{"compound": "AgBS2", "space_group": "P2_1, no. 4", "system": "(100) surface, 13.0 Å film", "method": "mTASK", "calculated E_g^dir [eV]": 2.218}
{"compound": "Al2CuCo", "space_group": "Fm-3m, no. 225", "system": "Zn dopant on a Cu site (Zn_Cu), 1 in 8", "method": "BEEF-vdW", "electronic density of states near the Fermi level (within about 0.4 eV) [states/eV per atom]": 0.533}
{"compound": "PtRhY", "space_group": "Imma, no. 74", "system": "neutral vacant Pt site (Va_Pt), 36-atom cell, from the pure elements", "method": "GGA-PBEsol", "remark": "doubtful: it relaxed to a cell whose proportions differ from the given one's by over 8%", "energy of formation [eV]": 3.03}
{"compound": "Bi2SrLi4", "space_group": "R-3m, no. 166", "method": "HSE", "formation energy [eV atom⁻¹]": -0.78}
{"compound": "Sn6Nb6Sr", "space_group": "P6/mmm, no. 191", "system": "neutral Nb antisite on the Sn site (Nb_Sn) (site 3 of 3), 26-atom cell", "method": "DFT-LDA", "electronic density of states near the Fermi level (within about 0.4 eV) [states/eV per atom]": 0.642}
{"compound": "SnHf2S4Se2", "space_group": "Cm, no. 8", "system": "neutral Se interstitial (Se_i), 27-atom cell, from the pure elements", "method": "DFT-LDA", "remark": "doubtful: it includes the strain energy of another functional's geometry", "energy of formation [eV]": 1.00}
{"compound": "RuYSi", "space_group": "P4/nmm, no. 129", "method": "r²SCAN+SOC", "electronic density of states near the Fermi level (within about 0.4 eV) [states/eV per atom]": 0.590}
{"compound": "RhAg3Zn4", "space_group": "P4/mmm", "system": "(110) surface, 4.3 Å film", "method": "HISS", "remark": "doubtful: it includes the strain energy of another functional's geometry", "surface energy γ [J/m2]": 1.13}
{"compound": "Hg3Cd3S5Se", "space_group": "P1, no. 1", "system": "Ga dopant on a Hg site (Ga_Hg) (site 1 of 3), 1 in 9", "method": "vdW-DF-cx", "remark": "doubtful: it includes the strain energy of another functional's geometry", "substitutional energy [eV]": -0.45}
{"compound": "delafossite AgAlO2", "space_group": "R-3m", "system": "(10-10) surface, 5.0 Å film", "method": "AM05", "remark": "doubtful: it includes the strain energy of another functional's geometry", "surface energy γ [J/m2]": 1.70}
{"compound": "Pd2RbCs3H4", "space_group": "Amm2, no. 38", "method": "DFT-LDA", "electron effective mass m* [m_0]": 0.36}
{"compound": "Ni6Fe", "space_group": "I4/mmm, no. 139", "method": "EAM (force field)", "wavenumber of the lowest-lying optical phonon at the Brillouin zone centre (negative if imaginary) [1/cm]": 104.0}
{"compound": "MgHN", "space_group": "Ama2, no. 40", "method": "HSE", "mean atomic volume [Å³ per atom]": 9.5, "observed": "MgHN (P6/m): volume 11.87 Å³/atom (300 K, diffraction)"}
{"compound": "YZnPS", "system": "neutral P-on-S antisite in a sheet, 32-atom cell", "method": "HISS", "remark": "doubtful", "ionisation energy [eV]": 6.84}
{"compound": "Mo2V", "system": "(010)-cut slab, about 11 Å thick ({110} on the underlying cubic axes)", "method": "r²SCAN", "work function Φ [eV]": 4.63}
{"compound": "La3Co3Ni3As5P", "space_group": "P2", "system": "far pair", "method": "DFT-LDA", "electronic density of states near the Fermi level (within about 0.4 eV) [states/eV per atom]": 0.627}
{"compound": "MnMoWV", "space_group": "F-43m, no. 216", "system": "neutral vacant Mo site (Va_Mo), 32-atom cell", "method": "SOGGA", "remark": "doubtful", "total magnetization of the cell [μB]": 0.227, "largest single-site spin moment (m_max) [μB]": 0.120}
{"compound": "L12 Pt3Co", "system": "Pd dopant on a Co site (Pd_Co), 1 in 8", "method": "r²SCAN+rVV10", "electronic density of states near the Fermi level (within about 0.4 eV) [states/eV per atom]": 0.836, "spin polarization P close to the Fermi level [%]": -15.49, "largest single-site spin moment (m_max) [μB]": 2.299}
{"compound": "Bi2PtNi", "space_group": "P-3m1, no. 164", "method": "mBEEF", "remark": "doubtful: it includes the strain energy of another functional's geometry", "formation energy [eV atom⁻¹]": -0.22}
{"compound": "Re2CoO8", "space_group": "P-3m1, no. 164", "system": "two-dimensional structure, 1 layer", "method": "DFT-LDA", "remark": "doubtful: it includes the strain energy of another functional's geometry", "formation energy [eV atom⁻¹]": -1.62}
{"compound": "D024 Pt3Ti", "system": "Bi dopant on a Ti site (Bi_Ti) (site 2 of 2), 1 in 12", "method": "r²SCAN", "a-axis lattice constant [Å]": 5.574, "unit cell dimension c [Å]": 9.093, "average distance from the dopant site to its 12 nearest neighbors [Å]": 2.882, "change in average atomic volume [%]": 1.434}
{"compound": "Rh3Ta2", "space_group": "Fdd2, no. 43", "method": "r²SCAN", "a-axis lattice constant [Å]": 9.435, "b-axis lattice constant [Å]": 13.17, "unit cell dimension c [Å]": 4.958, "theoretical density [g/cc]": 14.46, "nearest-neighbor distance averaged over all atoms [Å]": 2.603, "closest atom–atom distance [Å]": 2.599}
{"compound": "Ga5In2GeP2Sb6", "space_group": "P1, no. 1", "system": "close pair", "method": "r²SCAN+SOC", "remark": "doubtful: it includes the strain energy of another functional's geometry", "energy of the pair relative to the two isolated defects [eV]": -0.188}
{"compound": "Sc5Sb3S", "space_group": "P-31m, no. 162", "system": "N dopant on a S site (N_S), 1 in 6", "method": "r²SCAN+SOC", "electronic density of states near the Fermi level (within about 0.4 eV) [states/eV per atom]": 0.690}
{"compound": "Mo4Mg3CaO16", "space_group": "C2, no. 5", "method": "r²SCAN", "remark": "doubtful", "hole effective mass (harmonic mean over directions) [m_0]": 2.866}
{"compound": "TaSi2C3", "space_group": "P3m1, no. 156", "system": "(11-20) surface, 5.6 Å film", "method": "r²SCAN", "work function Φ [eV]": 4.40}
{"compound": "BiBa2KO5", "space_group": "Immm, no. 71", "system": "(100) surface, 8.6 Å film", "method": "r²SCAN", "electron affinity χ [eV]": 2.44}
{"compound": "AgPd2Sr2", "space_group": "P4/mbm, no. 127", "system": "(100) surface, 11.1 Å film", "method": "TM", "work function Φ [eV]": 2.44}
{"compound": "HfWTe2S2", "space_group": "Cm, no. 8", "method": "DFT-LDA", "remark": "doubtful: it includes the strain energy of another functional's geometry", "WHfTe4–WHfS4 mixing energy (Cm endmembers as reference) [meV/atom]": -17.83}
{"compound": "Sn2Zn2KRb3", "space_group": "Pm, no. 6", "system": "Cs dopant on a Rb site (Cs_Rb) (site 3 of 3), 1 in 12", "method": "HSE", "remark": "doubtful: it includes the strain energy of another functional's geometry", "substitutional energy [eV]": 0.00}
{"compound": "In6NP5", "space_group": "Pmm2, no. 25", "system": "Sn dopant on an In site (Sn_In) (site 4 of 4), 1 in 12", "method": "GGA-PBEsol", "remark": "doubtful", "substitutional energy [eV]": 0.54}
{"compound": "geikielite (MgTiO3)", "space_group": "R-3", "system": "Ir substituting for Ti, 1 in 8", "method": "HSE12s", "calculated energy separation between the highest filled and lowest empty states [eV]": 2.075, "total magnetization of the cell [μB]": 1, "largest single-site spin moment (m_max) [μB]": 0.764}